Computed values

With WC, we obtain for a (11-20)-oriented surface of tungsten molybdenum carbide (WMoC) [P3m1] (thickness t = 6.1 Å) (remark: doubtful: it includes the strain energy of another functional's geometry) a surface energy σ of 3.6 J m⁻².

With RPBE, we obtain for a (0001)-oriented surface of copper hafnium phosphide (Cu2HfP2) [P-3m1] (thickness t = 6.1 Å) (remark: doubtful: it includes the strain energy of another functional's geometry) a surface energy σ of 0.6 J m⁻².

With r2SCAN+D3(BJ)-ATM, we obtain for ordered Al1.5Ga0.5O3 [Cm] a theoretical max. energy gap near E_F of 4.823 eV and a theoretical energy gap between occupied and unoccupied states of 4.823 eV. When Al1.5Ga0.5O3 (alloy, R-3c) is measured, the band gap is 7.88 eV (film, XPS energy-loss onset).

With r2SCAN, we obtain for NbTaAsP [Imm2] an average volume per atom of 17 Å³ per atom.

Calculations on yttrium nickel platinum antimonide (Y2NiPtSb2) [P-4m2] with SevenNet-l3i5 (machine-learned potential) yield an average volume per atom of 23 Å³ per atom.

With revPBE, we obtain for a (11-20)-oriented surface of thallium bismuth telluride (TlBiTe2) [R-3m] (thickness t = 11.2 Å) (remark: doubtful: it includes the strain energy of another functional's geometry) a surface energy σ of 0.2 J m⁻².

With PBEsol, we obtain for a (100)-oriented surface of Hf-Zr-Au-Ag compound HfZr5Au2Ag [Fmm2] (thickness t = 4.6 Å) a mean density of states in a window of roughly ±0.2 eV centred on E_F of 1.465 states/eV per atom.

With PBE, we obtain for a neutral Co vacancy in cobalt nickel silicide (Co2NiSi6) [P-3m1] (36 atoms per supercell) a mean density of states in a window of roughly ±0.4 eV centred on E_F of 0.238 states/eV per atom.

With PBEsol, we obtain for the (100) surface of GeSiO4 [Cmmm] (6.1 Å film) a surface energy σ of 1.0 J m⁻².

Calculations on InAlSb2 [I-42d] with PBE+D3(BJ) yield an elastic stiffness coefficient c44 of 32.39 GPa, a Poisson's ratio (Hill) of 0.278, an empirical-model Hv of 3.769 GPa, a longitudinal acoustic velocity (polycrystalline average) of 4.035 km s⁻¹, an isotropic aggregate V_S of 2.236 km s⁻¹ and a θ_D from the mean sound velocity of 233.5 K.

Calculations on Fe substituting for Co (next to 6 Co, 6 Ge and 1 Si) in Co4SiGe3 [R3] (under -1% of biaxial strain in the (0001) plane ({111} on the underlying cubic axes), 6.25% Fe) with vdW-DF-C09 (remark: doubtful: the moment doesn't fit the electron count, so bands are partly filled on this k-mesh) yield a total spin magnetic moment of the cell of 0.851 μ_B and a maximum spin magnetic moment on a single atom of 0.553 μ_B.

Calculations on the (010) surface of Ga2AlP2As [Cm] (3.9 Å film) with revPBE+D3(BJ) yield an ionization energy of 5.4 eV.

With PBE, we obtain for platinum nickel silicide (Pt3NiSi4) [Pm] a mean density of states in a window of roughly ±0.4 eV centred on E_F of 0.281 states/eV per atom, a Voigt–Reuss–Hill shear modulus of 74.04 GPa and an E_Hill of 194.4 GPa.

With PBEsol, we obtain for cinnabar-type HgSe [P3121] an average volume per atom of 25 Å³ per atom. Experimentally, HgSe (F-43m) has a volume of 28.15 Å³/atom (diffraction).

Calculations on a (010)-oriented surface of cesium gallium selenide (CsGaSe3) [P21/c] (thickness t = 6.4 Å) with PBEsol yield a surface energy σ of 0.1 J m⁻².

With PBE, we obtain for neutral C in an interstitial position in ordered Hf0.5Zr0.5Mo2 [F-43m] (vs. pure elements, 24 atoms/cell) a ΔE_f of 1.1 eV.